{"compound": "scheelite-type HfSiO4", "space_group": "I41/a", "method": "DFT-PBE", "mean atomic volume [Å3/atom]": 9.9, "experimental value": "HfSiO4 (I41/amd): volume 10.73 Å³/atom (diffraction)"}
{"compound": "ordered Sn0.5Si0.25Ge0.25O2", "space_group": "P1", "method": "DFT-PBE", "conduction-band effective mass [m0]": 0.60}
{"compound": "SiTiN2", "space_group": "R-3m", "system": "(11-20) face, 5.6 Å thick film", "method": "DFT (LDA)", "density of states within about 0.2 eV of the Fermi energy [states/eV per atom]": 0.641}
{"compound": "YTaO4", "space_group": "P21", "system": "neutral Y vacancy, 24-atom cell, from the pure elements", "method": "DFT-PBE", "formation energy [eV]": 12.11}
{"compound": "ordered Al0.75Ga0.25N", "space_group": "Pm-3m", "system": "neutral Al-site vacancy, cell size N_atoms = 32", "method": "DFT-PBEsol", "average nearest-neighbor outward relaxation at the defect site [angstrom]": 0.116, "largest host-atom relaxation distance [angstrom]": 0.124}
{"compound": "MnBi2Se2Te2", "space_group": "R-3m", "method": "DFT (LDA)", "maximum atom-resolved spin moment [Bohr magnetons]": 4.655}
{"compound": "zincblende gadolinium(II) oxide", "system": "(1 1 0) face, 5.7 Å thick film", "method": "DFT-r2SCAN", "remark": "not the ground state; doubtful: it includes the strain energy of another functional's geometry", "γ_surf [J/m²]": 0.73}
{"compound": "ordered Cd0.5Zn0.5Te", "space_group": "P3m1", "system": "(11-20) face, 4.4 Å thick film", "method": "PBE0@PBE", "ionisation energy [eV]": 6.50}
{"compound": "InGaO2", "space_group": "P3m1", "system": "sheet, 3 layers", "method": "DFT (LDA)", "density of states within about 0.2 eV of the Fermi energy [states/eV per atom]": 0.125}
{"compound": "Sb2S3 (diantimony trisulfide)", "space_group": "R-3m", "method": "HSE06@PBE", "computed band gap [eV]": 0.54, "experimental value": "Sb2S3 (orthorhombic, Pnma): band gap 1.7 eV (300 K)"}
{"compound": "CoNi2Si6", "space_group": "I4/mmm", "method": "PW91", "density of states within about 0.2 eV of the Fermi energy [states/eV per atom]": 0.168}
{"compound": "ordered HfS0.5SeTe0.5", "space_group": "Pm", "method": "PBE+rVV10L", "remark": "doubtful", "density of states within about 0.2 eV of the Fermi energy [states/eV per atom]": 0.101}
{"compound": "TiAs (titanium monoarsenide)", "space_group": "P6_3/mmc", "system": "(11-20) face, 5.4 Å thick film", "method": "DFT-PBEsol", "mean nearest-neighbor separation [angstrom]": 2.440, "slab thickness between the outermost nuclei [angstrom]": 4.035, "minimum nearest-neighbour distance [angstrom]": 2.395}
{"compound": "HfSe2 (hafnium(IV) selenide)", "space_group": "P6_3/mmc", "system": "two-dimensional (2D) nanosheet, thickness of 4 layers", "method": "PBE+D3(BJ)", "E_vac − E_CBM [eV]": 5.64}
{"compound": "Ru3CoNi4", "space_group": "P2/m", "system": "Cu at the Ni position (next to 4 Ni and 8 Ru), substitution level 1/16", "method": "DFT-PBEsol", "energy of substitution [eV]": 0.43}
{"compound": "cubic indium mononitride", "system": "Ge at the N position, substitution level 1/16", "method": "DFT-r2SCAN", "lattice parameter a [angstrom]": 5.072, "average bond length at the dopant site (4 nearest neighbors) [angstrom]": 2.499, "volumetric strain based on volume per atom [%]": 4.060}